DFT results

r2SCAN+U predicts that MnFeI2F2 (I4122) has a theoretical density of 4.88 g/cc and a decomposition energy (negative if stable) of 63 meV/atom.
DFT (PBE) gives FeNiB2 (Pmc21) a theoretical density of 7.16 g/cc, a decomposition energy (negative if stable) of -9 meV/atom, a cohesive energy (E_coh) of 5.87 eV per atom and a N(E_F) of 0.14 per eV per atom.
r2SCAN+U predicts that ZnMn2O4 (I41/a) has a theoretical lowest direct bandgap of 1.18 eV. In experiments on ZnMn2O4 (spinel, I41/amd), the band gap is 1.7 eV (p-type).
r2SCAN+rVV10 gives PdAl2S4 (P42/mcm) a theoretical density of 3.25 g/cc and a cohesive energy (E_coh) of 4.42 eV per atom.
HSE06 hybrid DFT gives Li2SrTiO4 (I-42m) a cell volume per atom of 12.0 Å3/atom.
r2SCAN+rVV10 predicts that CsK2Au3Bi2 (R-3m) has an incompressibility of 23 GPa.
r2SCAN+rVV10 gives Cs2PdF4 (P4/mmm) a theoretical lowest direct bandgap of 2.30 eV.
r2SCAN meta-GGA predicts that WMo3Si8 (P4/mmm) has a cell volume per atom of 13.4 Å3/atom.
r2SCAN meta-GGA predicts that BaPd2Ge2 (I4/mmm) has a theoretical density of 7.35 g/cc, a decomposition energy (negative if stable) of 13 meV/atom, a cohesive energy (E_coh) of 4.28 eV per atom and a N(E_F) of 0.55 per eV per atom.
DFT (PBE) gives LiEu4B3N6 (Im-3m) a cell volume per atom of 14.1 Å3/atom. Experimentally, it has a volume of 14.62 Å³/atom (diffraction).
HSEsol predicts that Na3Bi2(PO4)3 (P63/m) has a theoretical lowest direct bandgap of 5.05 eV, a theoretical band gap including spin-orbit coupling of 3.96 eV, a theoretical density of 4.74 g/cc and a decomposition energy (negative if stable) of 51 meV/atom.
r2SCAN meta-GGA predicts that Mn2TlSbTe (Cmcm) has a cell volume per atom of 28.5 Å3/atom.
DFT (PBEsol) predicts that M-type LuTaO4 (C2/c) has a theoretical density of 9.93 g/cc. In the lab, LuTaO4 (phase not stated) shows a density of 9.75 g/cm³.
r2SCAN meta-GGA predicts that beta-NaFeO2-type LiFeO2 has a theoretical density of 3.60 g/cc, a decomposition energy (negative if stable) of -71 meV/atom and a cohesive energy (E_coh) of 4.91 eV per atom. When LiFeO2 (cubic, Fm-3m) is measured, the density is 4.368 g/cm³ (single crystal).
r2SCANh gives Na2LiScO2(N3)2 (Cm) a theoretical bandgap energy of 4.23 eV.
r2SCAN meta-GGA predicts that NaPH2 (I-4) has a magnetic moment per atom of 0.00 μB/atom.
HSE06 hybrid DFT gives CdIn2S4 (Fd-3m) a magnetic moment per atom of 0.00 μB/atom.
r2SCAN+rVV10 predicts that HgCdAsBr2 (P21/c) has a formation energy from the elements of -0.58 eV per atom.
r2SCAN+rVV10 gives BaB2Se4 (Cccm) a theoretical density of 4.63 g/cc and a cohesive energy (E_coh) of 4.51 eV per atom.
r2SCAN meta-GGA predicts that Ca2BeIrO6 (Pc) has a theoretical density of 5.45 g/cc and a cohesive energy (E_coh) of 5.40 eV per atom.
r2SCAN+U+rVV10 predicts that CuNi(OH)6 (P1) has a maximum on-site magnetic moment of 0.97 μB, a magnetization of 0.00 T and a FM stabilisation energy against the most favourable competing order of -73 meV per magnetic atom.
r2SCAN+D4 predicts that Si2NH7 (P21) has a theoretical density of 1.13 g/cc and a decomposition energy (negative if stable) of 68 meV/atom.
r2SCAN+rVV10 predicts that Th2OsI2 (R-3m) has a theoretical density of 9.06 g/cc, a decomposition energy (negative if stable) of -63 meV/atom, a cohesive energy (E_coh) of 5.86 eV per atom and a N(E_F) of 0.22 per eV per atom.
DD-RSH-CAM with spin-orbit coupling gives Ra3As2S8 (C2/c) a theoretical bandgap energy of 3.22 eV.
PET-MAD corrected by r2SCAN+rVV10 gives Mg3Cl5F (P31m) a specific enthalpy of fusion of 285 kJ/kg.
DFT (PBE) gives Ga2Te5 (I4/m) a theoretical density of 5.49 g/cc, a decomposition energy (negative if stable) of 6 meV/atom and a cohesive energy (E_coh) of 2.71 eV per atom. Experimentally, Ga2Te5 (I4/m) has a density of 5.85 g/cm³ (tetragonal, single crystal, directly measured density).
HSE06 hybrid DFT predicts that MgC2O4 (P21/c) has a theoretical lowest direct bandgap of 5.23 eV.
r2SCANh gives InHf2NbO8 (P1) a formation energy from the elements of -3.14 eV per atom.
r2SCAN meta-GGA gives La2V2As2O3 (I4/mmm) a cell volume per atom of 17.2 Å3/atom.
r2SCAN+U predicts that Mn2TiMoO6 (P1) has a theoretical lowest direct bandgap of 1.60 eV.
HSE06 hybrid DFT gives Sn2P2S6 (R-3) a theoretical lowest direct bandgap of 2.38 eV.
r2SCAN meta-GGA gives BaHgCdBi2 (Pnma) a formation energy from the elements of -0.50 eV per atom.